LDA gives monoclinic VSnTe4 in #10 a magnetic moment of 0.00 μB per atom.

PBE gives cubic ordered Na0.25Li1.75O in #215 a volume of 9.1 Å³ per atom.

r2SCAN gives trigonal Zn4Ta2O9 in #165 (biaxially strained by -1% in the (0001) plane) a strain normal to the (0001) plane of 0.817 %.

PBE gives a sheet of NbOBrI (+1.5% biaxial strain in its plane) an electron affinity of 4.43 eV.

HSE06@PBE predicts that a nanosheet of ordered W0.5Mo0.5Se2 has an ionization energy of 5.33 eV.

PBEsol predicts that monoclinic ordered In0.4Ga0.6N in #5 has a hole mass (harmonic mean over directions) of 0.200 m_e.

SevenNet-0 (machine-learned potential) predicts that tetragonal SrPd2Ge2 in #139 has a formation energy of -0.73 eV per atom.

optB88-vdW predicts that tetragonal SrNbO3 in #127 (under uniaxial strain of +1.6% in the [001] direction, other dimensions fixed) has a calculated band gap of 0.00 eV.

LDA predicts that hexagonal TiMoN2 in #194 (biaxially strained by -2% in the (0001) plane) has a volume of 9.2 Å³ per atom.

PET-MAD-S 1.6 (machine-learned potential) predicts that a sheet of Ge2SSe (+2.4% biaxial strain in its plane) (remark: doubtful: it relaxed to a cell whose proportions differ from the given one's by over 8%) has an energy relative to the unstrained cell of 6.121 meV/atom and a mean in-plane stress, positive in tension of 0.901 N/m.

PBE predicts that LaLuCO in R3m (remark: without LO-TO splitting) has a highest zone-center phonon of 530 cm⁻¹.

In the lab, KYS2 (R-3m) shows a volume of 25.54 Å³/atom (293 K, diffraction). PET-MAD-S 1.6 (machine-learned potential) gives rhombohedral KYS2 in #166 a volume of 25.9 Å³ per atom.

In the lab, AgCd (Pm-3m) shows a formation enthalpy of -18 kJ/mol. SevenNet-0 (machine-learned potential) predicts that CsCl-type AgCd has a formation energy of -0.05 eV per atom.

WC gives trigonal ordered W0.5Mo0.5N in #164 (biaxially strained by +2.4% in the (10-10) plane) a calculated band gap of 0.00 eV.

SevenNet-0 (machine-learned potential) gives TiNbN2 in P4/mmm a volume of 10.4 Å³ per atom.

PET-MAD-S 1.6 (machine-learned potential) gives tetragonal Ge5HfN8 in #82 a formation energy of -0.35 eV per atom.

GFN1-xTB (tight binding) gives trigonal GeSi2 in #164 (+2.4% [1-100] uniaxial strain) an electron effective mass of 0.31 electron masses.

r2SCAN gives monoclinic Na6SiWO8 in #3 (biaxially strained by +1% in the (100) plane) (remark: doubtful) a hole mass (harmonic mean over directions) of 3.211 m_e.

When GeO2 (rutile, P42/mnm) is measured, the band gap is 4.68 eV (10 K, optical absorption). r2SCAN gives cubic germanium dioxide in #225 (remark: doubtful: the gap is so narrow that the bands may be crossed or inverted) a calculated band gap of 0.07 eV.

WC predicts that hexagonal FeCo9 in #187 (at 4.5 GPa) has a density of states within about 0.2 eV of the Fermi level of 0.973 states/eV per atom, a spin polarisation near the Fermi level of -51.27 % and a largest spin moment on one atom of 2.141 μB.

PBE+D3(BJ) predicts that monoclinic BiSb3Se2Te4 in #6 has a volume of 30.2 Å³ per atom.

LAK gives monoclinic ordered PbGe0.5Si0.5 in #12 a formation energy of 0.28 eV per atom.

PET-OMat-S+D3(BJ) (machine-learned potential) gives trigonal ordered HfS1.6Se0.4 in #164 (remark: without LO-TO splitting) a highest zone-center phonon of 333 cm⁻¹.

MEAM (force field) gives orthorhombic MnCoFe6 in #25 a bulk modulus of 175 GPa.

r2SCAN predicts that orthorhombic aluminum niobate in #65 (+1% [001] uniaxial strain) has a calculated smallest direct gap of 1.685 eV.

PBE+U gives tetragonal Sr4Ti2CrO10 in #139 a largest spin moment on one atom of 2.040 μB.

PBEsol gives Ca2ZrRuO6 in P4/mmm a volume of 12.7 Å³ per atom.

rigid-ion Morse (force field) gives magnesium aluminate spinel (biaxially strained by -1.5% in the (001) plane) an energy relative to the unstrained cell of 2.809 meV/atom and a mean in-plane stress, positive in tension of -3.278 GPa.

PBEsol gives rhombohedral ordered Sn0.3Si0.7 in #160 a lattice constant a of 4.077 Å, a lattice constant c of 50.03 Å, a density of 3.824 g/cm³, a mean distance to the nearest neighbour of 2.414 Å, a shortest distance from Sn to its first shell of neighbours of 2.538 Å and a longest distance from Sn to its first shell of neighbours of 2.807 Å.

When LiGaO2 (Pna21) is measured, the electronic permittivity is 2.93 (along b, by spectroscopic ellipsometry) and the refractive index is 1.7852 (single crystal, at 470 nm, greatest principal value). PBE gives LiGaO2 in P3m1 (remark: doubtful) a mean electronic relative permittivity of 3.826 and a long-wavelength refractive index (mean over directions) of 1.956.

MACE-MPA-0 (machine-learned potential) predicts that tetragonal Ba2TiMnO6 in #123 (remark: not the ground state) has an elastic constant C44 of 105.9 GPa.

LDA predicts that monoclinic ordered Zr0.25Ti0.75O2 in #8 has a calculated smallest direct gap of 2.565 eV.